Computed values

compound  space group  system  experiment  theory  cell volume per atom [Å^3/atom]
ThCr2Si2-type SrRh2As2  -  -  -  OFR2  19.5
Ti4C  Pm-3m, no. 221  -  -  r2SCAN meta-GGA  15.1
SrAgAl6  P4/mmm  -  -  r2SCAN meta-GGA  20.7
SiC  P4_2/mnm, no. 136  -  SiC (R3m): volume = 10.34 Å³/atom (diffraction)  Tersoff (force field)  10.5
Y3PS2  Immm, no. 71  -  -  HSE06 hybrid DFT  21.5
In2ZnGeN4  I-4  -  -  HSE06 hybrid DFT  13.3
BaMgPF  P4/nmm, no. 129  -  -  AM05  21.8
Ga5Al2SbAs6  R3m, no. 160  -  -  HSE06 hybrid DFT  23.7
BaMg2SeS2  Immm  +1.5% uniaxial strain along [001]  -  PET-OMat-S+D3(BJ) (machine-learned potential)  23.8
Na2LiAs9  C2/m, no. 12  -  -  r2SCAN meta-GGA  23.0
K3TaSe3S  Cm, no. 8  -  -  r²SCAN+D3(BJ)  31.7
Fe3GaAl2  P4/mmm, no. 123  -3.6% biaxial strain in the (001) plane  -  r2SCAN meta-GGA  12.9
ordered Mg0.5Zn0.5O  P-4m2, no. 115  -4.5% biaxial strain in the (001) plane  -  MS2  11.5
AgHg2GaTe4  I-42m  -  -  BEEF-vdW  35.4
B2 RhAl  -  +2% biaxial strain in the (111) plane  -  optPBE-vdW  14.0
LaYSc2Au4Ga4  C2/m, no. 12  -  -  DFT (PBEsol)  19.8